{"formula": "Ce1 O4 P1", "sg": "P21/c", "xc": "HSEsol", "computed VBM–CBM gap [eV]": 4.47}
{"formula": "Ga4 Se7 Sn1", "sg": "Pc", "xc": "optB88-vdW", "volume per atom [Å^3/atom]": 27.3, "measured": "volume = 26.25 Å³/atom (293 K, diffraction)"}
{"formula": "Rh2 Sn1 Ti1", "sg": "I4/mmm", "xc": "HSE", "volume per atom [Å^3/atom]": 15.3}
{"formula": "Ni1 O6 Ta2", "sg": "P42/mnm", "xc": "HSE06+D3", "remark": "D3 may have made this false", "formation energy per atom [eV atom⁻¹]": -2.62}
{"formula": "GaV4S8", "sg": "F-43m", "xc": "HSE", "length of lattice vector a [Å]": 9.848, "measured": "a = 9.665 Å (295 K, synchrotron powder X-ray diffraction)"}
{"formula": "marcasite-type CrSb2", "xc": "AM05", "μ_spin(Cr) [μB]": 2.41, "measured": "ordered moment = 1.9 μB (orthorhombic marcasite, for Cr, neutron diffraction)"}
{"formula": "rhombohedral Bi", "sg": "R-3m", "xc": "MS2", "length of lattice vector a [Å]": 4.530, "length of lattice vector c [Å]": 11.490, "measured": "a = 4.546, c = 11.862 Å (rhombohedral, 298 K)"}
{"formula": "CuFeS2", "sg": "I-42d", "xc": "LDA", "length of lattice vector a [Å]": 5.035, "length of lattice vector c [Å]": 10.024, "measured": "a = 5.25 Å (chalcopyrite, 298 K)"}